Task: estimate the HSE06 result for the (100) surface plane of ScAlO3 perovskite (thickness t = 10.4 Å).
Answer: calculated smallest direct gap 4.883 eV

Q: What does HSE06+D3 give for a freestanding sheet of AgHS (Aem2) (thickness 1 layer)?
A: The calculated smallest direct gap is 3.742 eV and the hole mass (harmonic mean over directions) is 0.492 m_e.

Task: estimate the HSE06+D3(BJ) result for a sheet of ZrSeTe (P63mc) (2 layers).
Answer: calculated smallest direct gap 0.959 eV

Q: What does HSE06 give for the (010) surface plane of Sc3GaAlN5 (Imm2) (thickness t = 4.4 Å)?
A: The calculated smallest direct gap is 2.334 eV.

Task: estimate the HSE06 result for CuBiS2 (Fdd2).
Answer: calculated smallest direct gap 1.107 eV
In experiments on CuBiS2 (Pnma), the band gap is 1.65 eV.

Task: estimate the LDA result for the (11-20) surface plane of TlPtAsO6 (P312) (thickness t = 7.6 Å).
Answer: calculated smallest direct gap 0.179 eV

Task: estimate the r2SCAN+rVV10+SOC result for YWN3 (Cmcm).
Answer: calculated smallest direct gap 1.874 eV

Q: What does HISS give for the (100) surface of Na4GaI5 (C2/m) (13.1 Å film)?
A: The calculated smallest direct gap is 3.934 eV.

Q: What does PBEsol give for NaO2Br (P2_1/c)?
A: The calculated smallest direct gap is 1.854 eV.

Task: estimate the HSE06 result for the (010) surface plane of Cs2GeSeTe (P2_1/m) (thickness t = 8.8 Å).
Answer: calculated smallest direct gap 1.550 eV

Task: estimate the r2SCAN-L result for KIrS2 (R3m).
Answer: calculated smallest direct gap 1.478 eV

Task: estimate the HISS+SOC result for a freestanding sheet of WMoS2Se2 (P2/m) (thickness 1 layer).
Answer: calculated smallest direct gap 2.008 eV
Experiment gives WMoS2Se2 (alloy, P63/mmc) an optical gap of 1.74 eV (nanostructure, UV-Vis absorbance).